DFT results

formula	symmetry	system	theory	remark	highest zone-center phonon [cm⁻¹]	observed
NaCl-type indium(II) selenide	-	(001) in-plane biaxial strain of +0.75%	vdW-DF3-opt2	doubtful: the k-mesh, or the interpolation on it, may be too coarse; without LO-TO splitting	103	unstrained InSe (gamma (layered), R3m): highest zone-centre phonon = 227 cm⁻¹ (Raman)
ScInTe3	P21/m	-	optB88-vdW	without LO-TO splitting	243	-
trigonal ordered GeS0.5Se0.5Te	#156	-	rVV10	without LO-TO splitting	312	-
rhombohedral carbonyl sulphide	#160	at 3 gigapascals	r2SCAN+D3(BJ)	without LO-TO splitting	2049	COS (R3m): highest zone-centre phonon = 2004 cm⁻¹ (film, 65 K, infrared transmission at normal incidence)
CuHg2AlSe4	I-42m	-	PBEsol	without LO-TO splitting	330	-
orthorhombic Hf2ZrN	#65	-	r2SCAN	without LO-TO splitting	616	-
rhombohedral Ba4MgS5	#166	-	HSE06	without LO-TO splitting	292	-
ScZrCoZn	P4mm	+1.5% shear strain between [001] and [100]	PBEsol	without LO-TO splitting	239	-